ordered Sn0.5Ge0.5 (space group P6_3mc, hexagonal), uniaxially strained by +1.6% along [11-20], zero transverse strain
functional: DFT (r2SCAN)
remark: without LO-TO splitting
maximum zone-center phonon frequency (no LO-TO splitting): 236 1/cm

rubidium niobium nitride (RbNbN2) (space group R-3m, rhombohedral)
functional: DFT (r2SCAN)
average volume per atom: 14.6 A^3/atom

tungsten vanadium sulfide (WVS4) (space group Cmmm, orthorhombic)
functional: revTPSS
remark: doubtful: it includes the strain energy of another functional's geometry
formation energy per atom: -0.54 eV per atom

GeSn2S3Se3 (space group Cm, monoclinic), constrained to the ZrSn2S3Se3 lattice
functional: optB88-vdW
harmonic average of the effective mass of holes over crystal directions: 0.731 m0

Na2S (space group P63/mmc)
functional: DFT-PBEsol
average volume per atom: 20.0 A^3/atom
experiment: Na2S (Fm-3m): volume = 23.39 Å³/atom (diffraction)

tungsten rhenium telluride (WReTe4) (space group P-6m2, hexagonal)
functional: rev-vdW-DF2
net magnetization: 0.06 μB/atom

barium zirconium titanium oxide (Ba2ZrTiO6) (space group P4/mmm, tetragonal), +3% biaxial strain parallel to (001)
functional: DFT-PBEsol
theoretical lowest direct band-gap energy E_dir: 1.902 eV

yttrium oxyselenide (Y2O2Se) (space group I4/mmm, tetragonal), 6 GPa
functional: DFT (r2SCAN)
theoretical lowest direct band-gap energy E_dir: 3.171 eV

alpha′-Ag3In (space group Pm-3m)
functional: DFT (LDA)
electronic DOS in a window of about ±0.2 eV centered on the Fermi energy: 0.292 states/eV per atom

Bi7As3 (space group Cm)
functional: DFT (LDA)
average volume per atom: 29.8 A^3/atom

BiSbTe2 (space group P3m1), -3.6% biaxial strain in the (0001) plane
functional: PBE+D3(BJ)
remark: doubtful
strain-induced change in total energy: 18.86 meV per atom

SbTe4 (space group P4/mcc, tetragonal)
functional: DFT (LDA)
remark: doubtful
electronic DOS in a window of about ±0.2 eV centered on the Fermi energy: 0.364 states/eV per atom

B2 TiPt (space group Pm-3m), at 9 GPa
functional: PET-MAD-S 1.6 (machine-learned potential)
remark: without LO-TO splitting
maximum zone-center phonon frequency (no LO-TO splitting): 176 1/cm

HgMg3S3Se (space group P3m1, trigonal)
functional: GW (G0W0 from PBE)
theoretical lowest direct band-gap energy E_dir: 2.152 eV

barium strontium ruthenium oxide (BaSr2Ru3O9) (space group Cmmm, orthorhombic)
functional: DFT-PBE
unit-cell parameter a: 5.638 angstrom
unit cell dimension b: 16.91 angstrom
c: 4.003 angstrom
ρ_calc: 6.613 g/cc
mean nearest-neighbor separation: 2.146 angstrom
smallest first-neighbour distance of strontium: 2.726 angstrom

magnesium zinc oxide (MgZn2O3) (space group P-3m1, trigonal)
functional: DFT-PBE
total (electronic + ionic) dielectric constant: 21.7